According to r²SCAN, orthorhombic yttrium iron ruthenium boride (YFeRuB<sub>2</sub>) [Fdd2, #43] has a largest atomic moment of 1.72 μB, a magnetisation of 0.00 T, a size of the spin polarisation at Fermi level of 0.0 % and a lead of parallel spins over the best other order of -5 meV per magnetic atom. At the HSE06+D3 level, orthorhombic Br1 O1 Ti1 [Pmmn, #59] shows a largest atomic moment of 0.67 μB, a magnetisation of 0.00 T and a lead of parallel spins over the best other order of -13 meV per magnetic atom. At the HSE level, monoclinic lithium cobalt fluoride (Li<sub>3</sub>CoF<sub>5</sub>) [P2<sub>1</sub>, #4] shows a largest atomic moment of 2.65 μB, a magnetisation of 0.00 T and a lead of parallel spins over the best other order of -1 meV per magnetic atom. According to r²SCAN, rhombohedral thallium chromium selenide (TlCrSe<sub>2</sub>) [R-3m, #166] has a largest atomic moment of 3.01 μB, a magnetisation of 0.37 T, a size of the spin polarisation at Fermi level of 77 % and a lead of parallel spins over the best other order of 4 meV per magnetic atom. In experiments on MnRuAs (P-62m), the net moment is 1.32 μB/atom (from the saturation magnetisation). At the r²SCAN level, MnRuAs [P4/nmm] shows a largest atomic moment of 3.95 μB, a magnetisation of 0.00 T, a size of the spin polarisation at Fermi level of 0.0 % and a lead of parallel spins over the best other order of -47 meV per magnetic atom. According to r2SCAN+rVV10, orthorhombic H2 O3 V1 [Ima2, #46] has a largest atomic moment of 0.69 μB, a magnetisation of 0.00 T and a lead of parallel spins over the best other order of -10 meV per magnetic atom. At the r²SCAN level, hexagonal scandium zirconium rhenium telluride (Sc<sub>3</sub>Zr<sub>3</sub>ReTe<sub>2</sub>) [P-62m, #189] (remark: the magnetic order is undecided) shows a largest atomic moment of 0.10 μB, a magnetisation of 0.04 T, a size of the spin polarisation at Fermi level of 0.0 % and a lead of parallel spins over the best other order of 0.9 meV per magnetic atom. At the r²SCAN level, tetragonal intermetallic La<sub>4</sub>Zn [I4/mmm, #139] shows a largest atomic moment of 0.26 μB. Experimentally, VPt3 (Pm-3m) has a saturation moment per atom of 0.0253 μB (Cu3Au type, atomically ordered). Experimentally, VPt3 (phase not stated) has an ordered moment of 1 μB (for V, 1.7 K, atomically ordered). According to r²SCAN, cubic intermetallic VPt<sub>3</sub> [Pm-3m, #221] has a largest atomic moment of 1.69 μB, a magnetisation of 0.27 T, a size of the spin polarisation at Fermi level of 62 % and a lead of parallel spins over the best other order of 41 meV per magnetic atom. According to r²SCAN, orthorhombic intermetallic GdRuAl [Cmcm, #63] has a largest atomic moment of 7.21 μB, a magnetisation of 1.41 T and a size of the spin polarisation at Fermi level of 6 %. At the r2SCAN+rVV10 level, K2NiS2 [Ibam] shows a largest atomic moment of 1.31 μB and a magnetisation of 0.00 T. In the lab, MnFeAs (P4/nmm) shows an ordered moment of 3.6 μB (Cu2Sb type, for Mn, M(II) site, mainly Mn). At the r²SCAN level, tetragonal MnFeAs [P4/nmm, #129] shows a largest atomic moment of 3.95 μB and a size of the spin polarisation at Fermi level of 0.0 %. At the GGA-PBEsol level, cubic yttrium telluride (YTe) [Pm-3m, #221] shows a largest atomic moment of 0.22 μB, a magnetisation of 0.09 T, a size of the spin polarisation at Fermi level of 12 % and a lead of parallel spins over the best other order of 7 meV per magnetic atom. When Cr2O3 (R-3c) is measured, the ordered moment is 2.8 μB (for Cr, 4.2 K). At the r2SCAN+U level, bixbyite-type Cr<sub>2</sub>O<sub>3</sub> shows a largest atomic moment of 2.49 μB, a magnetisation of 1.39 T and a lead of parallel spins over the best other order of 6.2 meV per magnetic atom. At the r2SCAN+rVV10 level, cubic potassium chromium hydride (KCrH<sub>3</sub>) [Pm-3m, #221] shows a largest atomic moment of 2.98 μB, a magnetisation of 0.80 T, a size of the spin polarisation at Fermi level of 100 % and a lead of parallel spins over the best other order of 118.7 meV per magnetic atom. At the r²SCAN level, cubic ytterbium magnesium rhodium antimonide (Yb<sub>4</sub>MgRh<sub>6</sub>Sb<sub>6</sub>) [Im-3m, #229] (remark: the magnetic order is undecided) shows a largest atomic moment of 0.25 μB, a magnetisation of 0.03 T, a size of the spin polarisation at Fermi level of 82 % and a lead of parallel spins over the best other order of 2 meV per magnetic atom. According to r²SCAN, PbOsO3 [P-1] has a largest atomic moment of 0.50 μB, a magnetisation of 0.00 T and a lead of parallel spins over the best other order of -7 meV per magnetic atom. At the r²SCAN level, A15 V<sub>3</sub>Pt [Pm-3n, #223] shows a largest atomic moment of 0.71 μB, a magnetisation of 0.00 T, a size of the spin polarisation at Fermi level of 0.0 % and a lead of parallel spins over the best other order of -19 meV per magnetic atom. At the r²SCAN level, monoclinic titanium molybdenum sulfide (Ti<sub>2</sub>Mo<sub>3</sub>S<sub>10</sub>) [Cm, #8] (remark: the magnetic order is undecided) shows a largest atomic moment of 0.20 μB, a magnetisation of 0.05 T, a size of the spin polarisation at Fermi level of 24 % and a lead of parallel spins over the best other order of -1 meV per magnetic atom. According to r²SCAN, cubic sodium zirconium ruthenium hydride (NaZrRuH<sub>6</sub>) [F-43m, #216] has a largest atomic moment of 0.35 μB, a magnetisation of 0.12 T, a size of the spin polarisation at Fermi level of 69 % and a lead of parallel spins over the best other order of 28 meV per magnetic atom. According to r²SCAN, tetragonal tantalum vanadium iron antimonide (TaVFe<sub>2</sub>Sb<sub>2</sub>) [P-4m2, #115] has a largest atomic moment of 1.55 μB and a magnetisation of 0.00 T. When LiCoF4 (P21/c) is measured, the ordered moment is 3.62 μB (for Co, at 2 K, by neutron diffraction, on a powder). According to HSE, LiCoF4 [Cmmm] has a largest atomic moment of 3.15 μB, a magnetisation of 0.00 T and a lead of parallel spins over the best other order of -2 meV per magnetic atom. At the r²SCAN level, orthorhombic chromium aluminum boride (Cr<sub>8</sub>Al<sub>3</sub>B<sub>6</sub>) [Cmmm, #65] (remark: the magnetic order is undecided) shows a largest atomic moment of 3.18 μB, a magnetisation of 0.06 T, a size of the spin polarisation at Fermi level of 5 % and a lead of parallel spins over the best other order of -77 meV per magnetic atom. According to r²SCAN, Gd2Co3B6 [Cmmm] has a largest atomic moment of 6.96 μB, a magnetisation of 0.00 T, a size of the spin polarisation at Fermi level of 0.0 % and a lead of parallel spins over the best other order of -13.8 meV per magnetic atom.